Calculated properties

(101̄1) CaZn₂Sb₂ surface (space group P3̄m1), 6.9 Å thick layer
functional: GGA-PBE
conduction band minimum below the vacuum level: 3.7 eV

SnS (space group Pnma), (010) surface, 8.0 Å film
functional: SCAN
conduction band minimum below the vacuum level: 4.0 eV
measured: SnS (Pnma): electron affinity = 3.65 eV (single crystal, 300 K, XPS and IPES)

KSb2 (space group C2/m), (010) surface, 6.3 Å film
functional: GGA-PBE
conduction band minimum below the vacuum level: 2.4 eV

Bi2S3, sheet
functional: GGA-PBEsol
conduction band minimum below the vacuum level: 5.5 eV

(100) InAlO₃ surface (space group C2/m), 12.6 Å thick layer
functional: PBE+D3(BJ)
conduction band minimum below the vacuum level: 4.2 eV

(112̄0) Al₂AsSb surface (space group R3m), 6.3 Å thick layer
functional: SCAN
conduction band minimum below the vacuum level: 5.0 eV

InBiPBr, sheet, under +2% of biaxial strain in its plane
functional: WC
remark: doubtful
conduction band minimum below the vacuum level: 5.0 eV

GeBiSbSe₄ (space group R3m), two-dimensional crystal, thickness 1 layer
functional: LDA
remark: doubtful
conduction band minimum below the vacuum level: 5.6 eV

(110) cubic cadmium monosulfide surface (space group F4̄3m), 8.2 Å thick layer
functional: r²SCAN
conduction band minimum below the vacuum level: 4.2 eV
measured: CdS (P63mc): electron affinity = 4.8 eV (single crystal, photoemission)

(111) fluorite cadmium difluoride surface, 12.7 Å thick layer
functional: r²SCAN
conduction band minimum below the vacuum level: 4.7 eV
measured: CdF2 (fluorite, Fm-3m): electron affinity = 4 eV (single crystal, photoemission yield)

CaMoO4 (space group I41/a), (001) surface, 11.1 Å film
functional: LDA
conduction band minimum below the vacuum level: 4.3 eV

(010) AlGaAs₂ surface (space group Cm), 7.9 Å thick layer
functional: r²SCAN
conduction band minimum below the vacuum level: 3.7 eV

(101̄0) wurtzite mercury(II) telluride surface (space group P6₃mc), 8.0 Å thick layer
functional: HSE03
conduction band minimum below the vacuum level: 4.0 eV
measured: HgTe (F-43m): electron affinity = 5.5 eV

beta-Ge3N4 (space group P63/m), (0001) surface, 7.7 Å film
functional: GGA-PBEsol
conduction band minimum below the vacuum level: 5.1 eV

Na3AsS4 (space group I-43m), (001) surface, 17.5 Å film
functional: LDA
conduction band minimum below the vacuum level: 4.6 eV

(110) zinc-blende gallium mononitride surface, 9.6 Å thick layer
functional: vdW-DF
conduction band minimum below the vacuum level: 4.3 eV
measured: GaN (P63mc): electron affinity = 4 eV

(010) marcasite-type iron diselenide surface, 17.4 Å thick layer
functional: GGA-PBE
remark: doubtful
conduction band minimum below the vacuum level: 4.9 eV

CsRbI₂, (112̄0)-cut slab, around 11 Å thick, {110} surface in the parent cubic setting, substitutional K on the outermost Rb sites
functional: LDA
conduction band minimum below the vacuum level: 2.3 eV

(101̄0) 2H-carborundum surface, slab thickness 13.3 Å, H-passivated
functional: GGA-PBEsol
conduction band minimum below the vacuum level: 2.5 eV

BN (space group P-6m2), sheet, 2 layers
functional: HSE06@PBE
remark: doubtful
conduction band minimum below the vacuum level: 1.0 eV
measured: BN (cubic, F-43m): electron affinity = -0.3 eV

(101̄0) 2H-SiGe surface, slab thickness 13.6 Å, H-passivated
functional: r²SCAN
conduction band minimum below the vacuum level: 3.5 eV

In3PAsSb (space group Imm2), (100) surface, 8.7 Å film
functional: revPBE+D3(BJ)
conduction band minimum below the vacuum level: 3.8 eV

SnGe (space group F-43m), (110) surface, 6.6 Å film, hydrogen-capped
functional: rev-vdW-DF2
conduction band minimum below the vacuum level: 4.0 eV

(001) m-zirconium(IV) oxide surface, 5.3 Å thick layer
functional: HSEsol
remark: doubtful: the cells may differ in a second way, such as a distortion that only some of them made, so their differences needn't come from the stated change
conduction band minimum below the vacuum level: 2.7 eV
measured: ZrO2 (phase not stated): electron affinity = 2.07 eV